Calculated properties

Rb3Mg2Cl7 (space group I4/mmm) / hybrid DFT (HSE06) / calculated E_g 6.2 eV
Li2HfGeO5 (space group P4/nmm) / r2SCAN+rVV10 / bulk modulus B 134 GPa
ThHfN2 (space group R-3m) / DFT (r2SCAN) / average surface energy γ_avg of the Wulff particle 1.49 J m⁻² / Wulff area fraction of the main facet family 86 % / degree of flatness of the equilibrium particle shape 1 / Wulff shape elongation 1.03 / formation energy E_f of 5 nm NPs -1.614 eV per atom
Cs3AgTe (space group Pnma) / r2SCAN+rVV10 / magnetic moment per atom 0.0 μB per atom
Mg4ZnO5 (space group I4/m) / DFT (r2SCAN) / E_f -2.7 eV per atom
BaCaSi (space group P6_3mc) / hybrid DFT (HSE06) / calculated E_g 0.6 eV
GdPSe (space group Pnma) / DFT (r2SCAN) / E_f -1.6 eV per atom
Li2MgZn2Sn2S8 (space group P-4) / DFT (r2SCAN) / cell volume per atom 22 Å3/atom
Li2MgGeSe4(230) surface (space group Pmn2_1) / r2SCAN+rVV10 / E_surf 0.4 J m⁻²
RePt3 (space group R-3m) / r2SCAN+rVV10 / bulk modulus B 312 GPa
Sn7Ge3O20 (space group Cmmm) / hybrid DFT (HSE06) / calculated E_g 3.0 eV
Ta5W17GeBi (space group I4mm) / DFT (r2SCAN) / cell volume per atom 17 Å3/atom
CsBa3Sc12Ge4N9 (space group P4/nmm) / DFT (r2SCAN) / theoretical density 4.61 g/cm³ / E_compound − E_competing phases 82 meV atom⁻¹ / cohesive energy of the solid 5.47 eV per atom / DOS at E_F 0.20 per eV per atom
Tb3BiO6 (space group Ia-3) / hybrid DFT (HSE06) / theoretical density 8.31 g/cm³ / E_compound − E_competing phases 41 meV atom⁻¹
Pd5PbAs (space group P4/mmm) / DFT (r2SCAN) / shear modulus 34 GPa / Young's modulus E 96 GPa
Ba2Y(CO3)2F3 (space group Pbcn) / DFT (r2SCAN) / bulk modulus B 75 GPa
Y2WO6 (space group P4_2/mnm) / DFT (r2SCAN) / magnetic moment per atom 0.0 μB per atom
Sr4Sm4Ga3AlO16 (space group Cm) / r2SCAN, over all directions / m_e* 0.68 m_0
Y14H3O14F11 (space group R3), site: Y1 / an estimate of Ce³⁺'s light (PBEsol ΔSCF and a learned potential's force constants, scaled to measurement) / estimated Ce³⁺ 5d–4f photoluminescence (PL) energy 2.67 eV
Cu5Nb4O12 (space group C2/m) / DFT (r2SCAN) / shear modulus 31 GPa / Young's modulus E 86 GPa
Sc4ZrN5 (space group I4/mmm) / DFT (r2SCAN) / cell volume per atom 12 Å3/atom
Co5Si3 (space group P6_3/mcm) / DFT (r2SCAN) / max. atomic moment 1.06 μB / spontaneous magnetization 0.63 T / magnitude of the spin polarisation of the Fermi-level density of states 53 % / min(E_non-FM) − E_FM 31 meV per magnetic atom
Li2Sr2Sn2Te5 (space group P-3m1) / r2SCAN+rVV10 / cell volume per atom 31 Å3/atom
CaGa4 (space group I4/mmm) / DFT (r2SCAN) / calculated E_g 0.0 eV